Crystal; Space group; System; Theory; Remark; Result; measured
FrAgS; Cmcm; -; DFT-HSE06; -; "computed largest Eg near the Fermi energy 2.660 eV; computed occupied-unoccupied gap 2.660 eV"; -
Cd4Al6O12Te; I-43m; -; DFT-r2SCAN; -; "computed largest Eg near the Fermi energy 3.126 eV; computed occupied-unoccupied gap 3.126 eV"; -
AlB2P3; Pmm2; -; DFT (LDA); -; "computed largest Eg near the Fermi energy 0.368 eV; computed occupied-unoccupied gap 0.368 eV"; -
MgHg2Te3; Cm, #8; -; DFT-HSE06; -; "computed largest Eg near the Fermi energy 1.061 eV; computed occupied-unoccupied gap 1.061 eV"; -
Ag2CdSnS3Se; Cm; Co substituting for Ag, 1 in 8; DFT-HSE06; doubtful: the moment doesn't fit the electron count, so bands are partly filled on this k-mesh; "computed largest Eg near the Fermi energy 1.048 eV; computed occupied-unoccupied gap 0.000 eV; total spin moment per cell 2.25 μ_B; largest local spin magnetic moment μ_spin 2.099 μ_B"; -
BaCdOSe; P63mc, #186; neutral cadmium self-interstitial, 32-atom cell; DFT-HSE06; -; "computed largest Eg near the Fermi energy 1.381 eV; computed occupied-unoccupied gap 1.032 eV"; -
Be2Zn3SSe4; I-4m2; -; DFT-HSE06; -; "computed largest Eg near the Fermi energy 2.993 eV; computed occupied-unoccupied gap 2.993 eV"; -
GeSi3; Pmm2, #25; neutral germanium antisite on the silicon site (next to 1 Ge and 3 Si), 32-atom cell; B1WC; -; "computed largest Eg near the Fermi energy 0.837 eV; computed occupied-unoccupied gap 0.837 eV"; -
In8P5Sb3; Pm, #6; neutral antimony antisite on the indium site (site 6 of 8), 32-atom cell; DFT-HSE06; -; "computed largest Eg near the Fermi energy 0.287 eV; computed occupied-unoccupied gap 0.287 eV"; -
Zn3Mo2O9; P21/m, #11; -; DFT (LDA); -; "computed largest Eg near the Fermi energy 2.931 eV; computed occupied-unoccupied gap 2.931 eV"; -
CaSnN2; I-42d, #122; -; HSE03; -; "computed largest Eg near the Fermi energy 2.130 eV; computed occupied-unoccupied gap 2.130 eV"; CaSnN2 (R-3m): band gap 2.3 eV (UV-vis diffuse reflectance)
Ag3PS4; Pmn21; -; DFT-HSE06; -; "computed largest Eg near the Fermi energy 2.207 eV; computed occupied-unoccupied gap 2.207 eV"; optical gap 2.43 eV (at room temperature, by diffuse reflectance)
NiTaO4; I41md, #109; neutral tantalum vacancy, 36-atom cell; DFT-HSE06; doubtful; "computed largest Eg near the Fermi energy 0.541 eV; computed occupied-unoccupied gap 0.541 eV; total spin moment per cell 7 μ_B; largest local spin magnetic moment μ_spin 1.166 μ_B"; -
Mg2Cd4SeTe5; Pmm2; neutral Mg vacancy (site 1 of 2), 24-atom cell; DD-r2SCANH; doubtful: the moment doesn't fit the electron count, so bands are partly filled on this k-mesh; "computed largest Eg near the Fermi energy 1.366 eV; computed occupied-unoccupied gap 0.000 eV; total spin moment per cell 1.25 μ_B; largest local spin magnetic moment μ_spin 0.221 μ_B"; -
Mg3ZnSi2O8; P-3m1, #164; indium atom occupying a silicon lattice site, 1 in 6; PBEsol+D3; -; "computed largest Eg near the Fermi energy 3.720 eV; computed occupied-unoccupied gap 0.000 eV"; -
KVS2O8; R-3; neutral V interstitial, 36-atom cell; r2SCANh; -; "computed largest Eg near the Fermi energy 2.643 eV; computed occupied-unoccupied gap 0.000 eV; total spin moment per cell 11 μ_B; largest local spin magnetic moment μ_spin 2.345 μ_B"; -
In2Te5(I); Cc; -; PBEsol+D3; -; "computed largest Eg near the Fermi energy 0.829 eV; computed occupied-unoccupied gap 0.829 eV"; -
Hf4ZrS2Se8; P3m1, #156; neutral selenium vacancy (site 5 of 8), 45-atom cell; r2SCAN+D3(BJ)-ATM; -; "computed largest Eg near the Fermi energy 0.446 eV; computed occupied-unoccupied gap 0.000 eV"; -
Na2PtSe2; Cmc21; Pb substituting for Na (8-fold site), 1 in 12; DFT-HSE06; -; "computed largest Eg near the Fermi energy 1.690 eV; computed occupied-unoccupied gap 0.000 eV"; -
Rb2VF2Cl4; C2/m; -; DFT-HSE06; -; "computed largest Eg near the Fermi energy 3.133 eV; computed occupied-unoccupied gap 3.133 eV; largest local spin magnetic moment μ_spin 0.810 μ_B"; -
HfMnO4; P2/c, #13; -; r2SCANh; not the ground state; "computed largest Eg near the Fermi energy 2.146 eV; computed occupied-unoccupied gap 2.146 eV; largest local spin magnetic moment μ_spin 2.858 μ_B"; -
β-MgMoO4; -; -; HSEsol; -; "computed largest Eg near the Fermi energy 5.366 eV; computed occupied-unoccupied gap 5.366 eV"; optical gap 4.97 eV (the energy at which the edge's Urbach tails converge, from 100 to 500 K, by optical absorption, on a single crystal)
CsLi2H6N3; Cmcm, #63; cadmium atom occupying a lithium lattice site, 12.5% Cd; DFT-HSE06; -; "computed largest Eg near the Fermi energy 3.009 eV; computed occupied-unoccupied gap 0.000 eV"; -
Cs2LuAgCl6; Fm-3m; -; DD-r2SCANH; -; "computed largest Eg near the Fermi energy 7.239 eV; computed occupied-unoccupied gap 7.239 eV"; -